According to LDA, AlCo2V [Fm-3m, cubic] has a volume of 11 Å³/atom. At the HSE06@PBE level, ZnSnO2 [Cm, monoclinic] shows a calculated minimum vertical band gap of 2.239 eV. According to MACE-MPA-0 (machine-learned potential), Ni2CoMo2 [I4mm, tetragonal] has a bulk modulus B of 207 GPa. According to mBJ, MnSnO4 [Cmmm] has a hole eff. mass (directional harmonic avg.) of 2.059 m₀ and a largest atomic spin magnetic moment of 2.611 μ_B. According to GGA-PBE, Mn2SO4 [P2/c] has a volume of 17 Å³/atom. At the GGA-PBEsol level, Nb2CaBaO6 [P4/mmm, tetragonal] (biaxially strained by -3% in the (001) plane) (remark: doubtful) shows a D(E) averaged from about 0.2 eV below to about 0.2 eV above EF of 0.239 states/eV per atom. According to r²SCAN, MgMnO2 [P3m1] (remark: not the ground state) has a magnetization M of 1.2 μB per atom. At the GGA-PBE level, Al2LuLaO6 [R32, rhombohedral] (biaxially strained by +2% in the (0001) plane) shows a unit cell dimension a of 5.445 Å, a length of lattice vector c of 12.84 Å, a ρ_calc of 7.011 g/cm3, a mean nearest-neighbour distance of 2.016 Å, a shortest bond length from Al to its first coordination sphere of 1.923 Å and a maximum distance from Al to its first-shell neighbors of 1.965 Å. At the LDA level, AlB3N3P [Pmm2, orthorhombic] shows a conduction-band effective mass of 0.46 m₀. At the GGA-PBEsol level, fluorite calcium fluoride (biaxially strained by +2% in the (001) plane) shows an energy difference ΔE with respect to the unstrained lattice of 5.088 meV atom⁻¹ and a direction-averaged in-plane stress σip (positive for tension) of 3.516 GPa. At the rev-vdW-DF2 level, TaWSe2Te2 [P-6m2] (-2% uniaxial strain along [1-100]) shows a D(E) averaged from about 0.2 eV below to about 0.2 eV above EF of 0.560 states/eV per atom, an energy difference ΔE with respect to the unstrained lattice of 4.098 meV atom⁻¹ and a uniaxial stress σ (positive in tension) of -2.644 GPa. At the GGA-PBEsol level, CuNaO [I4/mmm, tetragonal] shows a calculated band-gap energy of 1.2 eV. At the GGA-PBE level, chromium monosilicide [P6_3/mmc, hexagonal] (ferromagnetic (0001) planes stacked antiferromagnetically) shows a unit cell dimension a of 4.145 Å, a length of lattice vector c of 4.597 Å, a ρ_calc of 3.889 g/cm3 and a mean nearest-neighbour distance of 2.299 Å. Measurements on CrSi (P213) find a density of 5.43 g/cm³ (pycnometry). According to GGA-PBE, GaBAsSb [P3m1, trigonal] has a D(E) averaged from about 0.4 eV below to about 0.4 eV above EF of 0.104 states/eV per atom, a polycrystalline shear modulus in the Voigt-Reuss-Hill approximation of 43.24 GPa, a Young's modulus (Voigt–Reuss–Hill average) of 107.3 GPa, a C11 of 121.7 GPa, a C12 of 38.75 GPa and a C13 of 33.64 GPa. According to GGA-PBE, FeTiBi2O6 [Amm2, orthorhombic] (biaxially strained by -4.5% in the (001) plane) has a largest atomic spin magnetic moment of 3.378 μ_B, an energy difference ΔE with respect to the unstrained lattice of 37.33 meV atom⁻¹ and a direction-averaged in-plane stress σip (positive for tension) of -8.076 GPa. According to HSE06@PBE, SnGeSiO6 [P2, monoclinic] has a calculated minimum vertical band gap of 4.812 eV. According to vdW-DF-C09, zinc-blende GaP [F-43m] has a volume of 21 Å³/atom. Experiment gives GaP (F-43m) a volume of 20.24 Å³/atom (diffraction). At the GGA-PBE level, aluminum tantalate [Cmc2_1, orthorhombic] (biaxially strained by +1.5% in the (001) plane) shows a calculated minimum vertical band gap of 2.873 eV. At the PW91 level, Al2Nb [Fm-3m, cubic] (remark: doubtful) shows a D(E) averaged from about 0.2 eV below to about 0.2 eV above EF of 1.108 states/eV per atom and an average band velocity magnitude at EF of 3.736 10⁵ m/s. At the r²SCAN level, Cu6Pt [R-3m, rhombohedral] (-3% biaxial strain parallel to (0001), zero out-of-plane strain) shows a D(E) averaged from about 0.2 eV below to about 0.2 eV above EF of 0.299 states/eV per atom, an energy difference ΔE with respect to the unstrained lattice of 33.65 meV atom⁻¹ and a direction-averaged in-plane stress σip (positive for tension) of -15.64 GPa. At the r2SCAN+D4 level, copper(II) bromide [P4/mmm, tetragonal] (remark: doubtful) shows a D(E) averaged from about 0.2 eV below to about 0.2 eV above EF of 0.543 states/eV per atom. According to WC, Al3As2Sb [P3m1, trigonal] has a hole eff. mass (directional harmonic avg.) of 0.314 m₀. According to LDA, SnPbO2 [R3m, rhombohedral] has a calculated band-gap energy of 1.0 eV. At the PBE+D3(BJ) level, ordered Ta0.5Nb0.5O2 [P-3m1, trigonal] shows a ρ_calc of 7.444 g/cm3, a mean nearest-neighbour distance of 2.076 Å, a unit cell dimension a of 3.039 Å, a length of lattice vector c of 18.84 Å and a mean bond length between the O site and its 3 nearest neighbours of 2.076 Å.